Simulation summary

NiPtSi (P4/nmm) / LDA / power reflection coefficient at 589 nm: 51.89 % / RI at 589 nm: 3.071 / 589 nm extinction coefficient: 2.993 / RI at 193 nm: 1.871 / 193 nm extinction coefficient: 1.960
AlWMoNb (P4/mmm), (1,1) superlattice / r²SCAN+SOC / mean density of states in a window of roughly ±0.4 eV centred on EF: 0.775 states/eV per atom
GaZnNi (P42/mmc) / HSE06 (remark: doubtful: it includes the strain energy of another functional's geometry) / heat of formation: -0.31 eV/atom
Hf4C2TeSe (R3m), (1,1) superlattice / HSE03 / calculated bandgap energy: 0.00 eV
Zn2C (Fm-3m) / PBEsol / G_Hill: 82.63 GPa / Young's modulus (Voigt–Reuss–Hill average): 209.0 GPa / C11: 310.6 GPa / C12: 66.73 GPa / C44: 63.40 GPa / Poisson's ratio (Voigt–Reuss–Hill average): 0.265
Bi2O3 (bismuth(III) oxide) (P-3m1) / RPA@r²SCAN / heat of formation: -1.22 eV/atom [experimental value: Bi2O3 (P21/c): formation enthalpy = -573.9 kJ/mol, or -1.19 eV/atom]
HfCu (P4/nmm) / PET-OMAD-S (machine-learned potential) / atomic volume: 16.4 A^3/atom
SrCaAu2Zn2 (P21/c), 2 + 2 superlattice / r²SCAN+SOC (remark: doubtful: it includes the strain energy of another functional's geometry) / heat of formation: -0.64 eV/atom
PtNiYB2C (Cmmm), (2,2) superlattice / HISS+SOC / mean density of states in a window of roughly ±0.4 eV centred on EF: 0.288 states/eV per atom
Ni2ZrHfGe4 (P4mm) / HSE12 / mean density of states in a window of roughly ±0.4 eV centred on EF: 0.368 states/eV per atom
V3Cr3Au2 (R32), 1 + 1 superlattice / WC / net spin moment: 0.12 Bohr magnetons per atom
Mn2SSe2, 2D sheet, bilayer, 0° twist, Se atop Se / HSE12s / E_vac − EF: 6.08 eV
FeMo2Mn2 (P4/m), (1,1) superlattice / PBEsol / heat of formation: 0.11 eV/atom
NiFeZrHf (Amm2) / SevenNet-0 (machine-learned potential) / atomic volume: 16.3 A^3/atom
Ag2AuNi (R3m) / LDA / mean density of states in a window of roughly ±0.4 eV centred on EF: 0.824 states/eV per atom / spin polarization near the Fermi level: -16.50 % / highest spin magnetic moment among all atomic sites: 0.183 μ_B
Pt2Ni3Co3 (Pmmm), (1,1) superlattice / PBEsol+DMFT / highest long-lived on-site d-electron moment in the paramagnetic (PM) phase: 1.232 μ_B / maximum instantaneous local moment of a d shell: 1.764 μ_B / quasiparticle mass renormalization: 2.638
Zr2Mn2Zn6CuHg (R3m), 2 + 2 superlattice / PBEsol / heat of formation: -0.08 eV/atom
HfTiO (P2/c), 2 + 2 superlattice / TPSS / mean density of states in a window of roughly ±0.4 eV centred on EF: 0.351 states/eV per atom
PbInNi4La2 (Pmm2), (1,1) superlattice / PET-OMat-S (machine-learned potential) / atomic volume: 20.0 A^3/atom
RbKBa2P2 (P-4m2), 1 + 1 superlattice / PET-OMat-S (machine-learned potential) / heat of formation: -0.64 eV/atom
HgAs2 (P63/mmc) / RPA@r²SCAN (remark: doubtful: it includes the strain energy of another functional's geometry) / heat of formation: 0.07 eV/atom
Sn4Ca2Se3S3 (P2/m), (1,1) superlattice / PET-MAD-S 1.6 (machine-learned potential) / atomic volume: 25.9 A^3/atom
NdSF (P4/nmm) / PET-OMat-S+D3(BJ) (machine-learned potential) / atomic volume: 17.7 A^3/atom [experimental value: volume = 17.88 Å³/atom (diffraction)]
chalcopyrite TlCuSe2 / LDA (remark: doubtful: it includes the strain energy of another functional's geometry) / heat of formation: -0.19 eV/atom [experimental value: formation enthalpy = -97.2 kJ/mol (298 K, EMF)]